Simulation summary

1. Al2TeSe in P-6m2: PET-OMat-S+D3(BJ) (machine-learned potential) elastic constant C44 8.00 GPa, highest zone-centre vibration of the computed cell 446.8 cm⁻¹
2. ordered Rh2Sb0.5As0.5 in R-3m: DFT (PBEsol) lattice constant a 4.117 Å, lattice constant c 20.20 Å
3. fcc elemental iron in Fm-3m: SCAN (remark: not the ground state) density of states at the Fermi level 0.808 states/eV per atom, mean Fermi velocity 4.060 10⁵ m/s, spin polarisation near the Fermi level -67.52 %, largest spin moment on one atom 2.678 μB; vs measured: ordered moment = 0.7 μB (fcc, for Fe, metastable fcc phase)
4. ordered Ge0.25Si0.75O2 in P2/m, neutral Si vacancy (site 1 of 2), 48 atoms per supercell: DFT (PBE) (remark: doubtful: the moment doesn't fit the electron count, so bands are partly filled on this k-mesh) net spin moment of the cell 3.291 μB, largest spin moment on one atom 0.361 μB
5. Te4TiV, 2D slab: DFT (PBEsol) lattice constant a 3.592 Å, lattice constant b 6.207 Å, height between the outermost atoms 3.533 Å
6. Cu2Al3 in P-3m1, (0001) surface, 10.0 Å film: DFT (PBEsol) surface energy 1.41 J/m2
7. BCTi2(100) slab in P21/m, slab thickness = 4.4 Å: r2SCAN+rVV10 surface energy 2.04 J/m2
8. KSb2(010) slab in C2/m, slab thickness = 6.3 Å: HSE06@PBE calculated band gap 0.15 eV
9. Mo3S4Se2, neutral antisite S on the Se sublattice in a sheet, 36 atoms per supercell: vdW-DF2 (remark: doubtful) ionization energy 5.92 eV
10. MgZn3S2Se2 in P3m1, Cd substituting for Zn (next to 4 Se), 1 in 12: HSE06+D3(BJ) calculated widest gap near the Fermi level 2.557 eV, calculated gap between filled and empty levels 2.557 eV
11. BrPV in P63mc, 2D slab, 1-layer: DFT-LDA density of states within about 0.2 eV of the Fermi level 0.989 states/eV per atom, spin polarisation near the Fermi level -13.52 %, largest spin moment on one atom 0.172 μB
12. Si3Ge2Sn in P3m1, (11-20) surface, 8.1 Å film, hydrogen-capped: revTPSS ionization energy 4.65 eV
13. Bi2Ni(001) slab in C2/m, slab thickness = 16.4 Å: DFT (PBE) density of states within about 0.2 eV of the Fermi level 0.539 states/eV per atom
14. BGaP2 in R3m, Zn incorporated on the Ga sublattice, +1% (0001) biaxial strain ({111} of the parent cubic lattice), 1 out of 7 replaced: DFT (PBE) calculated widest gap near the Fermi level 0.632 eV, calculated gap between filled and empty levels 0.000 eV
15. BeSe2Zn(11-20) slab in P3m1, slab thickness = 7.7 Å: DFT (PBE) ionization energy 5.92 eV
16. Li2O6TeZr in R3, Ni incorporated on the Li sublattice (site 2 of 2), sublattice concentration 1/8: DFT (PBE) (remark: doubtful: the moment doesn't fit the electron count, so bands are partly filled on this k-mesh) calculated widest gap near the Fermi level 1.387 eV, calculated gap between filled and empty levels 0.000 eV; vs measured: undoped Li2O6TeZr (R3): band gap = 4.08 eV